Simulation summary

MACE-MPA-0 (machine-learned potential) predicts that Sc₂Zn₅Cd in Amm2 has a bulk modulus of 66 GPa.

DFT (LDA) predicts that NpAu₂Si₂ in I4/mmm has a density of states N(E) averaged over approximately EF ± 0.2 eV of 2.044 states/eV per atom, a spin polarisation of the electronic states near the Fermi level of 87.23 % and a largest atomic spin magnetic moment of 3.605 Bohr magnetons.

SCAN+rVV10 gives CdSe in P63/mmc (started as C2/m) a volume of 27 Å³ per atom. As measured, CdSe (P63mc) has a volume of 28.05 Å³/atom (diffraction).

AM05 gives Si₄Se₅S in C2/m a density of states N(E) averaged over approximately EF ± 0.2 eV of 0.257 states/eV per atom.

DFT (PBEsol) predicts that TiHfMn₄ in P-3m1 has a minimum optical phonon frequency ω_min at the Γ point (imaginary modes negative) of 98.52 cm^-1.

hybrid DFT (HSE06) gives SnSi4 in I41/amd a volume of 23 Å³ per atom.

DFT (r2SCAN) gives CaMgO₂ in Pmmn a volume of 12 Å³ per atom.

DFT (r2SCAN) predicts that CuGeF6 in P3 has a net spin moment of 0.1 μB/atom.

hybrid DFT (HSE06) predicts that Fe2Pt5Zn in I4/mmm (on the lattice of Fe2Ni5Zn) has a density of states N(E) averaged over approximately EF ± 0.2 eV of 0.358 states/eV per atom, a spin polarisation of the electronic states near the Fermi level of 6.55 % and a largest atomic spin magnetic moment of 3.044 Bohr magnetons.

PET-MAD-S 1.6+D3(BJ) (machine-learned potential) predicts that HI₃ in P2₁/m has a minimum optical phonon frequency ω_min at the Γ point (imaginary modes negative) of -278.2 cm^-1.

HSEsol gives Ba₃Tb₂O₅Cl₂ in I4/mmm ((110)-plane biaxial strain: +2.4%) a largest atomic spin magnetic moment of 5.861 Bohr magnetons.

DFT (r2SCAN) predicts that SrTlO₆I in P312 (uniaxial strain ε = -3% along [1-100]) has a volume of 15 Å³ per atom.